nickel indium tin antimonide Ni6In2SnSb in P2, no. 3, Al at the In position (site 2 of 2), substitution level 1/6; r2SCAN+rVV10+SOC; density of states N(E) averaged over approximately EF ± 0.4 eV: 0.591 states/eV per atom
AuLaSTe in R-3m, no. 166; r2SCAN+D3(BJ); calculated E_gap: 0.0 eV
CrF5K2O in Cmcm, no. 63, S at the F position (site 2 of 3), dopant: S, 5%; DFT-LDA; total spin magnetic moment of the cell: 5 μB; maximum spin magnetic moment on a single atom: 2.570 μB
Br2HLa in P6_3/mmc, no. 194, 2D sheet, 3 layers thick; MACE-MPA-0+D3(BJ) (machine-learned potential); energy of cleavage: 0.2 J/m²
Fe2RhPd intermetallic in P4/mmm, no. 123, neutral Rh on the Fe site, 32 atoms per supercell; HSE06 hybrid DFT (remark: doubtful: the cells may be in different spin or electronic states, so their differences needn't come from the stated change); density of states N(E) averaged over approximately EF ± 0.4 eV: 0.331 states/eV per atom; spin polarization around the Fermi energy: -4.42 %; total spin magnetic moment of the cell: 3.584 μB
Ge6S2Se3SnTe2 in Imm2, no. 44; PET-OMat-S (machine-learned potential) (remark: doubtful: the cell and its end members may not have kept one structure); mixing energy relative to SnGe6Se5Te2 and SnGe6S5Te2 in the Imm2 structure: 2.485 meV atom⁻¹
BaZn2Bi2 intermetallic in I4/mmm, no. 139; DFT (PBEsol); density of states N(E) averaged over approximately EF ± 0.4 eV: 0.275 states/eV per atom
CaScTiPt2 intermetallic in I-4m2, no. 119; DFT (PBEsol); lowest zone-centre optic mode frequency (negative when imaginary): 96.96 1/cm
Ir5Sn7 intermetallic in I4mm, no. 107, Co at the Ir position (9-fold site), substitution level 1/15; SevenNet-0 (machine-learned potential); substitutional energy: 0.4 eV
MgPt2Al intermetallic in I4/mmm, no. 139; PET-OMat-S (machine-learned potential); lowest zone-centre optic mode frequency (negative when imaginary): 65.58 1/cm
Zr2Ni2Sn intermetallic in P4_2/mnm, no. 136; PET-OMat-S (machine-learned potential); volume per atom: 17 Å³ per atom [measured: Zr2Ni2Sn (P4/mbm): volume = 17.05 Å³/atom (diffraction)]
SSc2Si(11-20) surface in R-3m, no. 166, d_slab = 3.7 Å; PET-OMat-S (machine-learned potential); surface energy per unit area: 1.1 J/m²